Computed values

DFT (PBEsol) run on rhombohedral PbSnS₂ (space group R-3m) finished: ΔEf = -0.51 eV atom⁻¹
DFT-LDA run on tetragonal NiBiIn₄ (space group P4/mmm) finished: average volume per atom = 24.0 Å3/atom
HSE06 hybrid DFT run on orthorhombic Ba₂Au₃Ge (space group Pmm2) (remark: without LO-TO splitting) finished: highest Γ-point phonon frequency = 191 cm-1
DFT (PBEsol) run on orthorhombic K₃AlP₂ (space group Ibam), ε_biax = +2.4% in the (001) plane finished: average volume per atom = 29.4 Å3/atom; vs expt.: unstrained K3AlP2 (P-1): volume 29.67 Å³/atom (diffraction)
AM05 run on cubic Mo₃W (space group Pm-3n) finished: electronic DOS in a window of about ±0.4 eV centered on the Fermi energy = 0.629 states/eV per atom
mBEEF run on Ba2GaTaO6 (space group Fm-3m) (remark: doubtful) finished: CBM effective mass = 1.36 m₀
DFT (PBEsol) run on Cu3Ti (space group Fm-3m) finished: bulk modulus = 158 GPa
SCAN+rVV10 run on orthorhombic Sr₃AsP (space group Pmmn) finished: ΔEf = -1.23 eV atom⁻¹
N12 run on TaCu5 (space group P-62m) finished: ΔEf = 0.14 eV atom⁻¹
PET-OMat-S (machine-learned potential) run on orthorhombic Y₂Pt₂In (space group Immm) finished: ΔEf = -1.04 eV atom⁻¹
PET-OMAD-S (machine-learned potential) run on trigonal BaLaCu₂Zn₂ (space group P-3m1) (remark: doubtful: it relaxed to a cell whose proportions differ from the given one's by over 8%) finished: lowest zone-center optical phonon frequency (negative if imaginary) = 48.86 cm-1
SevenNet-l3i5 (machine-learned potential) run on hexagonal CaPt₃B₂ (space group P6/mmm) (remark: without LO-TO splitting) finished: highest Γ-point phonon frequency = 373 cm-1
PET-OMAD-S (machine-learned potential) run on tetragonal HfAu (space group P4/nmm) finished: bulk modulus = 144 GPa
vdW-DF3-opt2 run on trigonal SnCdTe₂ (space group P3m1), ε_biax = +3% in the (0001) plane finished: total energy per atom referenced to zero strain = 9.787 meV per atom, mean in-plane stress σ∥ (positive = tensile) = 1.419 GPa
SevenNet-0 (machine-learned potential) run on full-Heusler Co₂FeAl, [111] axis strained uniaxially by -0.75% finished: total energy per atom referenced to zero strain = 0.497 meV per atom, axial stress under uniaxial loading (tensile positive) = -1.842 GPa
revM06 run on trigonal SiP (space group P-3m1), ε_biax = +1% in the (0001) plane finished: theoretical smallest direct gap = 3.886 eV; vs expt.: unstrained SiP (Cmc21): band gap 1.71 eV